Calculated properties

r2SCAN meta-GGA gives Ca<sub>5</sub>P<sub>8</sub> (space group C2/m, no. 12) a formation enthalpy of -1.1 eV/atom.
rVV10 gives TiMoTe<sub>4</sub> (space group Pmmn, no. 59) (remark: without LO-TO splitting) a highest phonon wavenumber at q = 0 (without LO–TO splitting) of 261 cm^-1.
HSE06+D3(BJ) predicts that AlSeH (space group P1, no. 1) (in the GaSeH lattice) has a calculated E<sub>g</sub>^dir of 3.748 eV.
r2SCAN meta-GGA predicts that Cd<sub>4</sub>MgSeTe<sub>4</sub> (space group I-4m2, no. 119) has a lowest zone-centre optic mode frequency (negative when imaginary) of 30.24 cm^-1.
HSE06 hybrid DFT predicts that Ca<sub>3</sub>AlAsO<sub>3</sub> (space group P6<sub>3</sub>/mmc, no. 194) has a calculated energy band gap of 1.6 eV.
GGA-PBEsol gives WMo (space group P2<sub>1</sub>/m, no. 11) a N(E) within ~0.4 eV of E<sub>F</sub> of 0.571 states/eV per atom.
rigid-ion Morse (force field) predicts that Mg2GeO4 (space group Fd-3m) (-3% uniaxial strain along [001]) (remark: without LO-TO splitting) has a highest phonon wavenumber at q = 0 (without LO–TO splitting) of 888 cm^-1. Experimentally, unstrained Mg2GeO4 (Fd-3m) has a highest zone-centre phonon of 777 cm⁻¹ (powder, Raman).
HSEsol gives TaFePtPd (space group I-4m2) (+2% biaxial strain in the (001) plane) a N(E) within ~0.2 eV of E<sub>F</sub> of 0.415 states/eV per atom, a spin polarization around the Fermi energy of -20.82 %, a maximum spin magnetic moment on a single atom of 2.907 μ_B, a strain energy E<sub>s</sub> of 10.57 meV/atom and an average in-plane stress (tensile positive) of 5.374 GPa.
PBEsol0 gives wolframite NiWO<sub>4</sub> (-1% equibiaxial strain in (001)) (remark: not the ground state) a magnetic moment of 0.3 Bohr magnetons per atom.
PET-OMat-S (machine-learned potential) predicts that MgHfPd<sub>2</sub> (space group Fm-3m, no. 225) (+1% equibiaxial strain in (111)) has a strain energy E<sub>s</sub> of 2.066 meV/atom and an average in-plane stress (tensile positive) of 1.912 GPa.
r²SCAN+SOC gives CaHf2Pt2 (space group I4/mmm) a N(E) within ~0.2 eV of E<sub>F</sub> of 0.481 states/eV per atom.
r²SCAN+D4+SOC predicts that Cd2HgSeTe2 (space group Imm2) has an atomic volume of 33 A^3/atom.